DFT results

PBEsol run on PaIrZn (space group Pnma) finished: total magnetic moment per atom = 0.0 μB per atom
r²SCAN+rVV10 run on Ti2InN (space group P63/mmc) finished: computed E_g = 0.0 eV; vs expt.: band gap = 0 eV (Cr2AlC type, a metal, no gap)
HSE06 run on ZnIn2S4 (space group P2_1/m) finished: computed minimum vertical gap between the valence and conduction bands = 2.48 eV; vs expt.: ZnIn2S4 (hexagonal, P63mc): optical gap = 2.44 eV (powder, hydrothermal flower-like particles about 1 um across, approximate value, UV-vis diffuse reflectance)
r2SCAN run on TiSiS (space group P4/nmm) finished: density ρ = 4.02 g/cc, formation energy with respect to competing phases = 40 meV per atom, cohesion energy = 5.17 eV/atom, electronic DOS g(E_F) = 0.22 per eV per atom
the learned potential PET-MAD, at its own relaxed structure and not DFT's run on HfBeBi (space group P-3m1) finished: equilibrium volume predicted by a machine-learned interatomic potential = 21.92 Å3/atom, formation energy ΔE_f with structures relaxed and evaluated by a machine-learned interatomic potential = -0.175 eV/atom, ΔE_MLIP vs. competing phases (all phases MLIP-relaxed) = 91 meV per atom
r2SCAN run on K3YSi2O7 (space group P6_3/mmc) finished: density ρ = 3.05 g/cc, formation energy with respect to competing phases = -59 meV per atom, cohesion energy = 5.70 eV/atom
PBEsol run on La2Sc2Sn2C (space group I4/mmm) finished: formation enthalpy = -0.8 eV/atom
r²SCAN+rVV10 run on Cd(NH3)2Br2 (space group Cmcm) finished: density ρ = 3.49 g/cc, formation energy with respect to competing phases = -66 meV per atom, cohesion energy = 3.17 eV/atom
r2SCAN run on CaZn2N2 (space group P-3m1) finished: computed minimum vertical gap between the valence and conduction bands = 1.13 eV; vs expt.: band gap = 1.8 eV (trigonal P-3m1, powder, 300 K, diffuse reflectance)
r2SCAN run on LaIn (space group I4/mmm) finished: largest local moment = 0.16 μB, J_s = 0.06 T, Fermi-level spin polarization magnitude = 19 %, energy change from FM to the most stable non-FM ordering = 6 meV per magnetic atom
HSE06 run on K2CoIrS4 (space group P2/m) finished: computed E_g = 1.8 eV
r2SCAN run on BaLuSnS (space group Cmcm) finished: formation enthalpy = -1.5 eV/atom
r2SCAN run on cristobalite-type BAsO4 finished: density ρ = 3.63 g/cc, formation energy with respect to competing phases = -60 meV per atom, cohesion energy = 5.23 eV/atom; vs expt.: density = 3.642 g/cm³ (tetragonal, calculated from X-ray cell)
HSE (25% exact exchange in Si, 33% in Ge) defect energies in mass action run on gallium-doped Si–40% Ge alloy grown at 900 °C with a dopant concentration of 10^19.63 cm⁻³ finished: log₁₀ of the hole density in cm⁻³ = 19.63, dopant supersaturation = -0.256 eV
r²SCAN+rVV10 run on La2GeI2 (space group P-3m1) finished: formation enthalpy = -1.5 eV/atom
r²SCAN+rVV10, against HSE06's band edges run on LuInS3 (space group Cmc2_1), P substituting for S (PS) finished: donor ionization energy ΔE_D from the conduction band edge = 2.21 eV, acceptor level above the VBM = 1.19 eV, ionization energy of the deepest defect level, measured from the nearer band edge = 1.19 eV
VASP (PBEsol with hybrid band edges) run on lithium-doped SnSe with a dopant concentration of 10^17.5 cm⁻³, grown at 350 °C and anion share 1 (remark: in holes, at the solubility limit) finished: log10 of the maximum achievable doping in cm⁻³ = 19.24
r2SCAN run on HoThAl6 (space group P-6m2) finished: density ρ = 5.71 g/cc, formation energy with respect to competing phases = 6 meV per atom, electronic DOS g(E_F) = 0.16 per eV per atom
VASP (PBEsol) run on SiGe alloy (Ge content: 5%, B concentration: 10^20.35/cm³, growth: 900 °C in 10^−1 bar hydrogen, post-growth anneal: 300 °C) finished: log₁₀ of the hole density in cm⁻³ = 20.35, dopant supersaturation = 0.237 eV
HSE06 run on Rb2LiVO4 (space group Cmc2_1) finished: computed E_g = 5.6 eV; vs expt.: optical gap = 3.8 eV (at an unstated temperature, by diffuse reflectance, on a polycrystalline sample)
r²SCAN+rVV10 run on BaPd2Sb2 (space group I4/mmm), (112) surface finished: γ_surf = 0.8 J/m²
PBE run on BaLa3Sn2 (space group P4/nmm) finished: computed E_g = 0.0 eV
r2SCAN run on PbF4 (space group I4/mmm) finished: density ρ = 6.39 g/cc, formation energy with respect to competing phases = 21 meV per atom, cohesion energy = 3.26 eV/atom; vs expt.: density = 6.7 g/cm³ (tetragonal, 298 K), cohesive energy = 3.02 eV per atom (heats of formation)
rev-vdW-DF2 run on SrAuI (space group R-3m) finished: formation enthalpy = -1.2 eV/atom